First-principles data

GGA-PBEsol predicts that the (110) face of c-BN (film 7.6 angstroms in thickness) has an E_vac − E_CBM of 4.3 eV. Experimentally, BN (cubic, F-43m) has an electron affinity of -0.3 eV.
GGA-PBE predicts that Lu1 Nb1 O8 Sc1 Ta1 (space group P2) (remark: doubtful) has a mean nearest-neighbour (NN) distance of lutetium for a coordination number of 6 of 2.230 Å.
r²SCAN gives the (11-20) face of ordered HgSe0.5Te0.5 (space group R3m) (film 6.9 angstroms in thickness) an ionization potential (IP) of 5.3 eV.
r²SCAN gives Pt1 Si1 Ti1 (space group Pnma) a formation energy from the elements of -1.1 eV atom⁻¹.
GGA-PBE predicts that the (110) face of CsCl-type CoFe (film 11.9 angstroms in thickness) has an electron work function of 4.9 eV.
BLYP gives a neutral Si-on-Al antisite (6-fold site) in sillimanite (Al2SiO5) (space group Pnma) (32-atom cell, from the pure elements) (remark: doubtful: it includes the strain energy of another functional's geometry) a defect formation energy of 5.7 eV.
GGA-PBEsol predicts that the (11-20) face of C1 Ge1 (space group R-3m) (film 9.8 angstroms in thickness) has an electron work function of 4.6 eV.
DFT-LDA predicts that the (001) face of B1 KI (film 7.0 angstroms in thickness) has an ionization potential (IP) of 6.0 eV. Experimentally, KI (Fm-3m) has an ionisation energy of 7.19 eV (photoelectric threshold).
PBEsol+D3(BJ) predicts that the (0001) face of Ag1 Au2 (space group P-3m1) (film 7.0 angstroms in thickness) (remark: doubtful) has an electron work function of 5.1 eV.
vdW-DF gives LaScNb2O8 (space group I-4) a formation energy from the elements of -3.3 eV atom⁻¹.
PW91 gives the (001) face of Ag2 Mg1 (space group Cmcm) (film 11.9 angstroms in thickness) a calculated band gap of 0.0 eV.
PBE+D3(BJ) gives an ultrathin sheet of 1T'-MoTe2 (3 ML) an electron work function of 4.4 eV. When MoTe2 (1T' (monoclinic), P21/m) is measured, the work function is 4.5 eV (film, UPS).
PBE+D3(BJ) predicts that the Sb_{Te} defect (site 4 of 5) in ordered WSe0.75Te1.25 (space group Pm) (with 10% antimony) has a density of electronic states g(E) within roughly 0.4 eV on either side of the Fermi level of 0.333 states/eV per atom.
HSE06@PBE predicts that the (010) face of S3 Ta1 Tl1 (space group Pnma) (film 3.5 angstroms in thickness) has a calculated lowest direct bandgap of 2.371 eV. In experiments on bulk S3 Ta1 Tl1 (chain structure of edge-sharing double octahedra, Pnma), the band gap is 0.78 eV (powder, optical measurement).
PBE+D2 gives the (001) face of open-framework Si (Si24) (space group Cmcm) (6.4 Å thick hydrogen-passivated film) an ionization potential (IP) of 4.5 eV.
WC gives the (11-20) face of C2 Sc1 V1 (space group R-3m) (film 7.7 angstroms in thickness) an electron work function of 3.6 eV.